First-principles data

cubic Ta (tantalum metal) (No. 229)
functional: optB88-vdW
cell volume per atom: 18.1 A^3/atom
measured: volume 18.06 Å³/atom (diffraction)

monoclinic Al4BiNi8Sb3 (No. 8)
functional: optB88-vdW
cell volume per atom: 15.6 A^3/atom